Ir3NiSi2 in Fmmm, orthorhombic by vdW-DF-cx (remark: doubtful: it includes the strain energy of another functional's geometry) → heat of formation -0.38 eV atom⁻¹
YSc2As3 in I4/mmm, tetragonal by MS-B86bl → calculated band-gap energy 0.00 eV
TaV2C2 in Immm, orthorhombic by HSE06 → volume 11.2 Å³/atom
Ba3CaAg4Se2Te2F4 in I4mm, tetragonal, (001) in-plane biaxial strain of +2.4% by r2SCAN0 → calculated minimum direct band gap 2.843 eV
ScFeBC in P4/nmm, tetragonal by MACE-MPA-0 (machine-learned potential) → elastic constant C44 47.54 GPa, ν_VRH 0.304, polycrystalline longitudinal sound velocity 6.573 km/s, shear sound speed (polycrystalline) 3.490 km/s, elastic Debye temperature θ_D 523.5 K
Hf3PAs in Cmcm, orthorhombic by SevenNet-l3i5 (machine-learned potential) (remark: doubtful: it relaxed to a cell whose proportions differ from the given one's by over 8%) → Voigt–Reuss–Hill shear modulus 39.82 GPa, modulus of elasticity (Hill average) 107.3 GPa, ν_VRH 0.347, polycrystalline longitudinal sound velocity 3.966 km/s, shear sound speed (polycrystalline) 1.921 km/s, elastic Debye temperature θ_D 237.8 K
KMn2Br7 in Cmmm by HSE06 (remark: not the ground state) → heat of formation -1.06 eV atom⁻¹
ditungsten boride in I4/mcm, tetragonal, [001]–[100] shear strain: +3.6% by rev-vdW-DF2 → density of states N(E) averaged over approximately E_F ± 0.2 eV 0.560 states/eV per atom
Fe4PtPd in F-43m, cubic, parallel spin configuration by WC (remark: doubtful) → near-E_F spin polarization 1.47 %
Y3ScGa4O12 in Pm, monoclinic, in the Y3ScAl4O12 lattice by PBEsol → calculated minimum direct band gap 4.887 eV
Ti2Br5F in Amm2, orthorhombic by HSE06+D3 → volume 28.7 Å³/atom
Ta12RhAuSb2 in Pmm2, orthorhombic, (001) in-plane biaxial strain of +1.6% by MS-B86bl → density of states N(E) averaged over approximately E_F ± 0.4 eV 0.830 states/eV per atom
Mn2AlGaGe2 in Imma, orthorhombic, opposite spins on successive (110) layers by PBEsol → density of states N(E) averaged over approximately E_F ± 0.4 eV 0.799 states/eV per atom, largest atomic spin magnetic moment 2.183 μ_B, E − E_FM (FM-initialized reference) 159.1 meV per Mn atom
LiMnIrO6 in P-31m, trigonal by PBEsol → volume 10.4 Å³/atom
MgPdAu6 in I4/mmm, tetragonal, (001) in-plane biaxial strain of -0.8% by r²SCAN → density of states N(E) averaged over approximately E_F ± 0.2 eV 0.286 states/eV per atom, average of the two in-plane principal stresses (tension taken as positive) -0.762 GPa
trichromium silicide in Fm-3m, cubic by LDA → volume 10.9 Å³/atom [experiment: Cr3Si (Pm-3n): volume 11.81 Å³/atom (diffraction)]
Pt2NiCuAl6 in Amm2, orthorhombic by PET-OMat-S (machine-learned potential) → softest optical mode frequency at q = 0 (negative if unstable) -87.83 1/cm
CsNa2AsO4 in I-42m, tetragonal by PET-MAD-S 1.6 (machine-learned potential) → volume 16.6 Å³/atom
BaLaCuS3 in Cmcm by r²SCAN → volume 25.2 Å³/atom
V7Mo2 in C2/m, monoclinic by r²SCAN → min. V–1NN distance 2.577 Å, longest V bond length in the first coordination shell 3.052 Å
L12 ScIr3 in Pm-3m, cubic by PET-OMat-S (machine-learned potential) → volume 15.4 Å³/atom
La2YIn3Te6 in C2/m by SevenNet-0 (machine-learned potential) (remark: without LO-TO splitting) → ω_max(Γ) 134 1/cm
Co2Pt2Ni in Imm2, orthorhombic, -2.25% biaxial strain parallel to (001), zero out-of-plane strain by PBEsol → net magnetic moment μ 0.95 μ_B/atom
Ca3CoO in Pm-3m, spins parallel by PBEsol → lattice constant a 4.674 Å, volumetric mass density 3.173 g/cc, avg. NN distance r_NN 2.531 Å